Ba2TiO4 (dibarium titanate) (I4/mmm) | DFT-PBEsol | bulk modulus 115 GPa
LaTaO4 (P2/c), -0.5% uniaxial strain along [001] | r2SCAN+rVV10 | hole mass (harmonic mean over directions) 1.864 m_e | energy relative to the unstrained cell 0.206 meV/atom | uniaxial stress, positive in tension -0.947 GPa
ordered SnS1.5Se0.5 (Imm2), under biaxial strain of +0.75% in the (001) plane | PET-OMat-S (machine-learned potential) | energy relative to the unstrained cell 0.534 meV/atom | mean in-plane stress, positive in tension 0.446 GPa
CoIr (P-3m1) | DFT-PBEsol | Drude plasma energy (along c) 5.734 eV | resistivity times mean free path, ρλ (mean over directions) 6.148 10⁻¹⁶ Ω m² | resistivity times mean free path, ρλ (in the basal plane) 5.916 10⁻¹⁶ Ω m² | resistivity times mean free path, ρλ (along c) 6.672 10⁻¹⁶ Ω m²
Li3Zn (Fm-3m) | PET-OMat-S (machine-learned potential) | shear modulus (Hill average) 7.75 GPa | Young's modulus (Hill average) 20.84 GPa | elastic constant C11 25.13 GPa | elastic constant C12 21.02 GPa | elastic constant C44 17.20 GPa | Poisson's ratio (Hill average) 0.345
Cu6AlSn (Pmm2) | SevenNet-0 (machine-learned potential) | volume 13.4 Å³/atom
MgCoO2 (Cm) | DFT-PBE (remark: not the ground state) | mean distance from the Co site to its 4 nearest neighbours 1.991 Å
NaMnAs (P4/nmm), under biaxial strain of +2.4% in the (110) plane | DFT-PBEsol | strain normal to the (110) plane -1.043 %
cubic mercury(II) fluoride, under 10 GPa | DFT-PBEsol (remark: doubtful) | mean electronic relative permittivity 3.816
AuAlPBr (R3m) | PBE+D3(BJ) | density of states within about 0.2 eV of the Fermi level 0.271 states/eV per atom | mean Fermi velocity 4.368 10⁵ m/s
NaAlSi (P4/nmm), under biaxial strain of +1.5% in the (001) plane | PET-OMat-S (machine-learned potential) | volume 21.4 Å³/atom; vs experimental value: unstrained NaAlSi (P4/nmm): volume = 21.03 Å³/atom (diffraction)
Sr2SnTiO6 (P4/mmm), under 3 GPa | DFT-PBEsol | lattice constant a 5.588 Å | lattice constant c 3.966 Å | density 5.870 g/cm³ | mean distance to the nearest neighbour 2.118 Å
Ge5Si (P3m1), -1% biaxial strain in the (0001) plane | PET-MAD-S 1.6 (machine-learned potential) | lowest optical phonon at the zone centre (negative if imaginary) 57.36 cm⁻¹
α-zirconium (P63/mmc) | DFT-PBEsol | lowest optical phonon at the zone centre (negative if imaginary) 69.30 cm⁻¹
Co (Fm-3m) | DFT (r2SCAN) | elastic constant C12 174.9 GPa | elastic constant C44 168.1 GPa | largest spin moment on one atom 1.894 μB | Poisson's ratio (Hill average) 0.282 | longitudinal speed of sound in a polycrystal 6.294 km/s | transverse speed of sound in a polycrystal 3.470 km/s; vs experimental value: C12 = 160 GPa (298 K), C44 = 92 GPa (298 K), Poisson's ratio = 0.337 (β (fcc), 298 K); Co (cubic close-packed (fcc), nanocrystalline, Fm-3m): ordered moment = 1.8 μB (film, 21.6 nm, for Co, 300 K, SQUID magnetometry); Co (fcc + hcp): transverse speed of sound = 2.98 km/s (polycrystal, cast, mixed 33% fcc and 67% hcp); Co (hcp, P63/mmc): longitudinal speed of sound = 5798 m/s, or 5.798 km/s (polycrystal)
Ta3Al (Pm-3n) | DFT (r2SCAN) | energy of formation -0.15 eV/atom; vs experimental value: Ta3Al (phase not stated): formation enthalpy = -37.2 kJ/mol (298 K, Knudsen effusion mass spectrometry)
CsKPtF6 (F-43m) | DFT-PBEsol (remark: without LO-TO splitting) | top optical phonon 571 cm-1
TiPtS4 (P2/m) | DFT-PBE (remark: doubtful) | mean electron mass 1.50 m_e
MnFeNi6 (P4/mmm) | MEAM (force field) | volume 11.3 Å³/atom
CaSrF4 (R-3m) | GW (G0W0@PBE) | calculated band gap 10.23 eV
ordered VTa0.5Nb0.5O4 (Immm), FM spin arrangement | DFT (r2SCAN) (remark: doubtful: it includes the strain energy of another functional's geometry) | energy of formation -2.81 eV/atom
CuO (copper(II) oxide) (P4/nmm) | rev-vdW-DF2 | volume 11.8 Å³/atom; vs experimental value: CuO (C2/c): volume = 10.13 Å³/atom (diffraction)
CdZn5O6 (Cm), +1.2% biaxial strain in the (100) plane | DFT (LDA) (remark: doubtful) | energy relative to the unstrained cell 2.215 meV/atom
NaCo2Ga3O8 (Pmna) | PBE+U | net moment 0.00 μB/atom